| Formula | Space group | Case | expt. | Theory | Remark | Result |
|---|---|---|---|---|---|---|
| PdAuIn₂ | No. 164 | - | - | DFT-HSE06 | - | C13 66.40 GPa; C33 183.2 GPa; C44 29.43 GPa; Poisson's ratio from the Hill-averaged bulk and shear moduli 0.430 |
| Ge2BiGaTe5 | Cm | - | - | DFT-r2SCAN | without LO-TO splitting | ω_max(Γ) 203 cm^-1 |
| Ca₃In₂Sn | No. 65 | - | - | DFT-r2SCAN | doubtful | density of electronic states g(E) within roughly 0.2 eV on either side of the Fermi level 0.295 states/eV per atom |
| rock-salt BaO | Fm-3m | at 2 GPa | BaO (Fm-3m) at ambient pressure: static permittivity = 34 (dielectric measurement up to radio frequencies) | DFT-r2SCAN | - | static dielectric constant κ 48 |
| FeNi5 | P4/mmm | - | - | HSEsol | - | net spin moment 1.2 μB/atom |
| Ba₂Au₂SnSbGe₄ | No. 38 | - | - | PET-OMat-S (machine-learned potential) | - | B0 55 GPa |
| ZrCoPtZn | No. 216 | - | - | DFT-PBEsol | - | net spin moment 0.2 μB/atom |
| Ba2CoAgC | P4/mmm | at 1.5 GPa | - | DFT-HSE06 | without LO-TO splitting | ω_max(Γ) 623 cm^-1 |
| Ba₂LaNbO₆ | No. 87 | - | - | DFT-r2SCAN | - | a 6.076 Å; unit-cell parameter c 8.764 Å; density ρ 6.185 g/cm^3; mean distance to the closest neighbouring atom 2.195 Å; mean Ba–neighbor distance (8 nearest neighbors) 2.910 Å |
| W5Mo | P-3m1 | - | - | DFT-PBEsol | - | ρλ along the c-axis 7.464 10⁻¹⁶ Ω m² |
| Ga₄NAs₂Bi | No. 121 | - | - | PET-OMat-S (machine-learned potential) | - | B0 66 GPa |
| Rb4SSe | R-3m | - | - | DFT-PBEsol | - | V/N 40 A^3/atom |
| Ag₂ZnGeTe₄ | No. 82 | +2.4% shear deformation between [100] and [001] | - | PBE0 | - | theoretical lowest direct band-gap energy E_dir 1.433 eV |
| ZrSnSe₂Te₂ | No. 156 | - | - | SCAN+rVV10 | - | formation energy per atom -0.7 eV/atom |
| In₃Al₄P₄Bi₃ | No. 160 | - | - | r2SCAN+SOC | - | density of electronic states g(E) within roughly 0.4 eV on either side of the Fermi level 0.251 states/eV per atom |
| KNaN₂Cl | No. 12 | - | - | DFT-HSE06 | - | V/N 21 A^3/atom |
| AgAl₇ | No. 225 | - | - | rev-vdW-DF2 | - | density of electronic states g(E) within roughly 0.2 eV on either side of the Fermi level 0.285 states/eV per atom |
| Ga₂GeSe | No. 122 | - | - | PET-MAD-S 1.6 (machine-learned potential) | - | V/N 24 A^3/atom |
| lithium hexafluorostannate (Li₂SnF₆) | No. 162 | - | - | r2SCAN+rVV10 | - | V/N 10 A^3/atom |
| YMnFeGe2 | I-4m2 | - | - | DFT (LDA) | doubtful: the result may owe much to the strain of another method's geometry | net spin moment 0.7 μB/atom |
| orthorhombic calcium titanium oxide | - | - | electronic permittivity = 6 (square of refractive index), refractive index = 2.35 (average over directions) | DFT-PBEsol | - | average ε∞ 6.285; mean long-wavelength refractive index 2.507 |
| MgZrAuZn | No. 216 | - | - | DFT-r2SCAN | - | density of electronic states g(E) within roughly 0.2 eV on either side of the Fermi level 0.391 states/eV per atom; mean carrier speed at the Fermi energy 5.968 10⁵ m/s |
| AcInSe₂ | No. 166 | - | - | PET-OMat-S (machine-learned potential) | - | lowest zone-centre optic mode frequency (negative when imaginary) 37.93 cm^-1 |
| PbPtO₄ | No. 109 | - | - | r2SCAN-L | - | V/N 13 A^3/atom |